3R-NbS2 (No. 160), 2D form, 3-layer
functional: DFT (LDA)
work function: 6.34 eV

Co6MgSi6 (No. 191)
functional: DFT (r2SCAN)
density of electronic states g(E) within roughly 0.4 eV on either side of the Fermi level: 0.380 states/eV per atom

AlN2Sc (No. 166), O_{N}, substitution level 1/14
functional: DFT (PBE)
theoretical largest Eg near the Fermi energy: 0.936 eV
theoretical HOMO-LUMO gap: 0.000 eV

AlBN2 (No. 156)
functional: PW91
theoretical E_gap: 4.19 eV

AlGaIn2Se6 (No. 8), 2D form, 2-layer
functional: PBE+D3(BJ)
remark: doubtful
electron affinity (EA): 4.25 eV

Al2CoCu (No. 31)
functional: DFT (PBEsol)
a: 4.127 Å
b-axis lattice constant: 4.724 Å
length of lattice vector c: 5.017 Å
crystal density: 5.991 g/cm³
⟨dNN⟩: 2.460 Å
shortest interatomic distance d_min: 2.449 Å

(010)-oriented GeSiW surface (No. 65), film 16.2 angstroms in thickness
functional: DFT (PBE)
surface energy: 1.74 J/m²

AsKZn (No. 194), neutral V_{As}, supercell of 24 atoms
functional: PBE+D3
theoretical HOMO-LUMO gap: 0.000 eV

Ta3NbN4O4 (Cm), C substituting for N (next to 1 Nb and 1 Ta), 8.33% C
functional: DFT (PBE)
net spin magnetisation per cell: 0.999 Bohr magnetons
maximum atom-resolved spin moment: 0.249 Bohr magnetons

HfTaS2Te2 (P2/m), sheet, 3 layers
functional: rev-vdW-DF2
work function: 4.79 eV

beta-CK2O3, neutral Cu_{i}, supercell of 36 atoms
functional: DFT (r2SCAN)
maximum host-atom displacement Δr_max: 1.447 Å

MoSe4W (No. 59), 2D form, 2-layer
functional: r2SCAN+D3(BJ)
electron affinity (EA): 3.88 eV

(100)-oriented O4PSc surface (No. 82), film 14.3 angstroms in thickness
functional: DFT (r2SCAN)
electron affinity (EA): 3.72 eV

PbSb2O6-type O6Sb2Sr
functional: SevenNet-l3i5 (machine-learned potential)
K0: 89 GPa

ScInN2 (P3m1)
functional: PET-MAD-S 1.6 (machine-learned potential)
remark: without LO-TO splitting
highest optical phonon frequency at Γ: 557 cm⁻¹

(001)-oriented CoGeNiSi surface (No. 11), film 11.9 angstroms in thickness
functional: DFT (PBE)
surface energy: 1.60 J/m²

AlRe3 (No. 63), Ga_{Al}, substitution level 1/6
functional: DFT (PBEsol)
substitution energy: 0.19 eV

cubic perovskite BaO3Sn, Ni_{Sn}, substitution level 1/7
functional: DFT (PBEsol)
a: 4.099 Å
average nearest-neighbor distance at the 6-coordinate dopant site: 1.959 Å
ΔV_atom/V_atom: -2.579 %

rock-salt PbSe (Fm-3m), (001) surface, 15.4 Å film
functional: revPBE
ionization potential: 4.31 eV

GeO6Si2 (No. 5)
functional: DFT (PBEsol)
a: 8.662 Å
b-axis lattice constant: 4.928 Å
length of lattice vector c: 5.510 Å

BiITe (No. 156), 2D form, 2-layer
functional: DFT (LDA)
directional harmonic mean hole mass ⟨1/mh*⟩⁻¹: 0.657 m_0

TiReSi, (10-10) film, about 8 Å thick (on the ordered crystal's own axes)
functional: DFT (PBEsol)
work function: 4.60 eV

AlN6Sc4Y (No. 5)
functional: r2SCAN+rVV10
theoretical largest Eg near the Fermi energy: 0.633 eV
theoretical HOMO-LUMO gap: 0.633 eV

(010)-oriented monoclinic HfO2 surface (No. 14), film 10.3 angstroms in thickness
functional: LAK
theoretical minimum vertical band gap: 2.046 eV
measured: bulk HfO2 (monoclinic, P21/c): smallest direct gap 5.61 eV (powder, 300 K, diffuse reflectance)

AgI (No. 216)
functional: DFT (PBE)
cell volume per atom: 36.3 A^3/atom
measured: volume 34.31 Å³/atom (diffraction)

SnGe2O6 (C2)
functional: vdW-DF
remark: doubtful
directional harmonic mean hole mass ⟨1/mh*⟩⁻¹: 5.491 m_0

(010)-oriented GeSi3 surface (No. 44), slab thickness 19.3 Å, H-passivated
functional: DFT (LDA)
electron affinity (EA): 4.10 eV

As2NaSn2 (No. 166), Pb_{As}, substitution level 1/14
functional: DFT (PBEsol)
density of electronic states g(E) within roughly 0.4 eV on either side of the Fermi level: 0.271 states/eV per atom

MoSiC2 (P-4m2), neutral Si-on-C antisite, 32-atom cell
functional: DFT (PBEsol)
mean outward NN displacement Δr around the defect: 0.445 Å
maximum host-atom displacement Δr_max: 0.467 Å

Ti4W2NbMoSi8 (Amm2)
functional: DFT (PBE)
theoretical E_gap: 0.00 eV

(110)-oriented Mo2W surface (No. 139), film 11.1 angstroms in thickness
functional: DFT (LDA)
theoretical E_gap: 0.00 eV

Mg5ZnSe6 (Cmmm), Br substituting for Se (site 4 of 4), 16.7% Br
functional: DFT (r2SCAN)
theoretical largest Eg near the Fermi energy: 1.097 eV
theoretical HOMO-LUMO gap: 0.000 eV